AlSb | MACE-MPA-0+D3(BJ) (machine-learned potential) | atomic volume: 28.9 Å³ per atom [lab value: volume 28.86 Å³/atom (diffraction)]
SiSn [F-43m] | GGA-PBE | ν_VRH: 0.227 | estimated Vickers hardness (empirical correlation): 5.649 GPa | longitudinal acoustic velocity (polycrystalline average): 4.922 km/s | isotropic aggregate VS: 2.925 km/s | ΘD (elastic): 318.0 K
Fe [Fm-3m] | GGA-PBE (remark: doubtful) | single-crystal elastic constant C44: 245.6 GPa | ν_VRH: 0.244 | longitudinal acoustic velocity (polycrystalline average): 7.581 km/s | isotropic aggregate VS: 4.411 km/s | ΘD (elastic): 669.3 K [lab value: Fe (Im-3m): Poisson's ratio 0.29 (Armco iron), longitudinal speed of sound 6 km/s; Fe (phase not stated): transverse speed of sound 3240 m/s, or 3.24 km/s (polycrystal, 293 K, isotropic, unbounded solid); Fe (α, Im-3m): Debye temperature 470 K]
ZrGe₂O₆ [C222, no. 21] | rigid-ion Morse (force field) | atomic volume: 20.2 Å³ per atom
TiW₄Ru₅ [P4/mmm, no. 123] | vdW-DF2 | atomic volume: 15.9 Å³ per atom
SnMgO₂, freestanding sheet, -1.5% uniaxial strain along a shortest lattice vector | HSEsol (remark: doubtful) | electron affinity: 1.07 eV
CdSn₄S₂Te₃ [I4mm, no. 107] | r2SCAN meta-GGA | calculated density: 5.913 g/cc | mean NN distance: 2.857 angstrom | cell parameter a: 4.305 angstrom | lattice parameter c: 31.34 angstrom | average distance from the Cd site to its 5 nearest neighbors: 3.013 angstrom
ZnMn₂Se₄ [Fd3̄m, no. 227] | GGA-PBE | net spin moment: 1.12 μB per atom